First-principles data

H3Cu2O3Cl in #166
functional: SevenNet-l3i5 (machine-learned potential)
atomic volume: 10.8 A^3/atom
experiment: volume = 10.50 Å³/atom (diffraction)

ZnSnSb2 in #122, uniaxial strain ∥ [001]: +1.6%
functional: PBEsol
atomic volume: 31.2 A^3/atom

SrPbTi2O6 in #225
functional: PW91
atomic volume: 12.3 A^3/atom

ordered Hf0.5Zr0.5S2 in #7
functional: PET-OMat-S (machine-learned potential)
atomic volume: 20.1 A^3/atom

CdSe in #186
functional: PBEsol
atomic volume: 28.3 A^3/atom

ZnSiN2 in #160
functional: r2SCAN+rVV10
atomic volume: 10.4 A^3/atom

TiBiFe2O6 in #146
functional: PBEsol
atomic volume: 11.3 A^3/atom

wurtzite HgSe in #186
functional: rVV10
atomic volume: 31.1 A^3/atom
experiment: HgSe (F-43m): volume = 28.15 Å³/atom (diffraction)

PdAuPb4 in #97, (001) in-plane biaxial strain of +2.4%
functional: PET-MAD-S 1.6 (machine-learned potential)
atomic volume: 25.5 A^3/atom

ordered Ge0.75Si0.25 in #115, uniaxial strain ∥ [100]: +0.75%
functional: PET-OMat-S (machine-learned potential)
atomic volume: 23.0 A^3/atom

Hf2ZrTiO8 in Pmm2
functional: PBE
atomic volume: 20.1 A^3/atom

La2NiSiTe6 in #123, 5 GPa
functional: PET-MAD-S 1.6 (machine-learned potential)
atomic volume: 26.4 A^3/atom

Co2NiGe6 in #164, 12 GPa
functional: MACE-MPA-0 (machine-learned potential)
atomic volume: 14.2 A^3/atom

Rb2AuSbI6 in #123
functional: MACE-MPA-0 (machine-learned potential)
atomic volume: 44.6 A^3/atom

La2C3 in #220
functional: PBEsol
atomic volume: 16.5 A^3/atom
experiment: volume = 17.14 Å³/atom (diffraction)

BeAl in #187, 6 GPa
functional: SevenNet-0 (machine-learned potential)
atomic volume: 12.2 A^3/atom

CaCdO2 in #123, (001) in-plane biaxial strain of +1.2%
functional: LDA
atomic volume: 12.9 A^3/atom

PbHgSe2 in #166, 1 GPa
functional: r²SCAN
atomic volume: 26.0 A^3/atom

ZrCr2N3 in #164
functional: PET-OMat-S (machine-learned potential)
atomic volume: 9.9 A^3/atom

LiNO3 in #160
functional: PET-MAD-S 1.6+D3(BJ) (machine-learned potential)
atomic volume: 10.7 A^3/atom

Pb2HgH6 in #139
functional: rev-vdW-DF2
atomic volume: 12.9 A^3/atom

R-Nb2O5, (001) in-plane biaxial strain of -2%
functional: SevenNet-0 (machine-learned potential)
atomic volume: 14.4 A^3/atom
experiment: unstrained Nb2O5 (C2/m): volume = 14.64 Å³/atom (diffraction)

CsAg2In2As3 in #115, (001) in-plane biaxial strain of +1.5%
functional: PBEsol
atomic volume: 26.4 A^3/atom

Bi2Te3 in #166, (0001) in-plane biaxial strain of +2.4%
functional: MACE-MPA-0+D3(BJ) (machine-learned potential)
atomic volume: 34.4 A^3/atom
experiment: unstrained Bi2Te3 (R-3m): volume = 33.95 Å³/atom (diffraction)

CuAuSn8 in C222
functional: PBEsol
atomic volume: 24.1 A^3/atom

InBN2 in #160
functional: PBE
atomic volume: 10.8 A^3/atom

CsCl-type MgSc
functional: PBEsol
atomic volume: 22.6 A^3/atom

ordered GeZr0.5Ti0.5O3 in #107
functional: PBEsol
atomic volume: 13.2 A^3/atom

ordered In0.25Ga0.75Se0.75S0.25 in #156, (0001) in-plane biaxial strain of -1.6%
functional: PBE+D3(BJ)
atomic volume: 24.3 A^3/atom

ordered ScGa0.5Al0.5O3 in #146
functional: PBEsol
atomic volume: 10.3 A^3/atom

In2NP in #26
functional: r²SCAN
atomic volume: 20.2 A^3/atom

ZnTe, uniaxial strain ∥ [001]: -0.8%
functional: bond-order (force field)
atomic volume: 27.3 A^3/atom
experiment: unstrained ZnTe (F-43m): volume = 28.08 Å³/atom (diffraction)